{"compound": "monoclinic NiP2", "space_group": "C2/c", "system": "+1.6% biaxial strain in the (100) plane, other dimensions held", "method": "DFT-LDA", "min. optical phonon freq. at Γ (imag. as negative) [cm-1]": 98.79}
{"compound": "Cu5NiSn2", "space_group": "Amm2", "method": "PET-OMat-S (machine-learned potential)", "min. optical phonon freq. at Γ (imag. as negative) [cm-1]": 79.56}
{"compound": "cubic GaN", "system": "+0.5% uniaxial strain along [111]", "method": "GGA-PBEsol", "min. optical phonon freq. at Γ (imag. as negative) [cm-1]": 529.6}
{"compound": "rhombohedral GeTe", "system": "+1.6% biaxial strain in the (11-20) plane, other dimensions held", "method": "DFT-LDA", "min. optical phonon freq. at Γ (imag. as negative) [cm-1]": 86.31}
{"compound": "Ta3VS10", "space_group": "Pm", "method": "GGA-PBEsol", "min. optical phonon freq. at Γ (imag. as negative) [cm-1]": -30.03}
{"compound": "GaTe", "system": "sheet", "method": "optB88-vdW", "min. optical phonon freq. at Γ (imag. as negative) [cm-1]": 48.42}
{"compound": "Pb3HgTe4", "space_group": "R-3m", "method": "GFN1-xTB (tight binding)", "min. optical phonon freq. at Γ (imag. as negative) [cm-1]": 56.99}
{"compound": "ThPt5", "space_group": "P6/mmm", "method": "GGA-PBEsol", "min. optical phonon freq. at Γ (imag. as negative) [cm-1]": -27.58}
{"compound": "Cs2SiF6", "space_group": "Fm-3m", "method": "r²SCAN", "min. optical phonon freq. at Γ (imag. as negative) [cm-1]": 65.86, "one-third of the trace of the high-frequency dielectric tensor": 1.967, "direction-averaged n(0)": 1.403, "birefringence (ne − no)": 0.000, "measured": "refractive index 1.38 (at 589.3 nm)"}
{"compound": "WTiV2O8", "space_group": "Cmmm", "method": "PET-OMat-S (machine-learned potential)", "min. optical phonon freq. at Γ (imag. as negative) [cm-1]": -34.92}
{"compound": "cinnabar-type CdTe", "method": "PET-MAD-S 1.6 (machine-learned potential)", "min. optical phonon freq. at Γ (imag. as negative) [cm-1]": 26.44}
{"compound": "Ga5AlN6", "space_group": "P31m", "method": "r²SCAN", "min. optical phonon freq. at Γ (imag. as negative) [cm-1]": 151.3, "one-third of the trace of the high-frequency dielectric tensor": 5.178, "direction-averaged n(0)": 2.275, "birefringence (ne − no)": 0.033}
{"compound": "TaNbRu2", "space_group": "I4/mmm", "method": "PET-MAD-S 1.6 (machine-learned potential)", "remark": "doubtful: it relaxed to a cell whose proportions differ from the given one's by over 8%", "min. optical phonon freq. at Γ (imag. as negative) [cm-1]": 155.6}
{"compound": "Ge", "space_group": "I4/mmm", "method": "Tersoff (force field)", "min. optical phonon freq. at Γ (imag. as negative) [cm-1]": 155.3}
{"compound": "WRuN2", "space_group": "P3m1", "method": "PET-MAD-S 1.6 (machine-learned potential)", "min. optical phonon freq. at Γ (imag. as negative) [cm-1]": -96.26}
{"compound": "SbAlPAs", "space_group": "Cc", "method": "PET-OMat-S (machine-learned potential)", "remark": "doubtful: it relaxed to a cell whose proportions differ from the given one's by over 8%", "min. optical phonon freq. at Γ (imag. as negative) [cm-1]": 46.59}